* diiron arsenide in P4/nmm: BEEF-vdW average volume per atom 13.7 A^3/atom [expt.: volume = 13.10 Å³/atom (diffraction)]
* pyrochlore ytterbium titanate: vdW-DF3-opt2 total magnetic moment per atom 0.18 Bohr magnetons per atom
* thallium sesquioxide in Ia$\bar{3}$: PBE E$_{f}$ -0.64 eV/atom [expt.: formation enthalpy = -97.5 kcal/mol, or -0.846 eV/atom (298 K)]
* Ba3MgSb2O9 in P63/mmc: revPBE electronic contribution to the dielectric constant 3.96
* monoclinic arsenic(III) telluride: PBE, Reuss's bound, as under hydrostatic pressure compression modulus 10 GPa [expt.: bulk modulus = 24 GPa (powder, high-pressure X-ray diffraction)]
* K$_{2}$AgVS$_{4}$ in Fddd: B3LYP average volume per atom 28.7 A^3/atom [expt.: volume = 26.18 Å³/atom (diffraction)]
* Ba$_{4}$Ga$_{4}$SnSe$_{12}$ in P$\bar{4}$2$_{1}$c: r2SCANh a-axis length 13.761 angstrom, c lattice constant 6.533 angstrom [expt.: a = 13.607, c = 6.51 Å (tetragonal)]
* barium hexaboride in Pm$\bar{3}$m: PBE isotropic shear modulus 130 GPa, effective isotropic Young modulus Y 300 GPa, isotropic Poisson's ratio 0.154, elastic tensor component C$_{11}$ 383 GPa, elastic tensor component C$_{12}$ 25.3 GPa, elastic tensor component C$_{13}$ 25.3 GPa [expt.: Young's modulus = 385 GPa (CaB6 type)]
* KAsSe2 in Cc: r2SCAN0 a-axis length 7.819 angstrom, length of lattice vector b 10.819 angstrom, c lattice constant 12.676 angstrom, angle β between lattice vectors a and c 107.55 degrees
* ZnMoO4 in P-1: HSEsol theoretical electronic band gap 5.24 eV [expt.: optical gap = 3.96 eV (roughly, as the cut-off of a 2 mm thickness, at an unstated temperature, by optical transmission, on a single crystal)]
* antifluorite magnesium stannide: SCAN elastic tensor component C$_{33}$ 88.3 GPa, elastic tensor component C$_{44}$ 39.8 GPa, elastic tensor component C$_{66}$ 39.8 GPa [expt.: C44 = 36.6 GPa (300 K)]
* C15 HfV2 in Fd-3m: revPBE a-axis length 7.365 angstrom [expt.: a = 7.412 Å (diffraction)]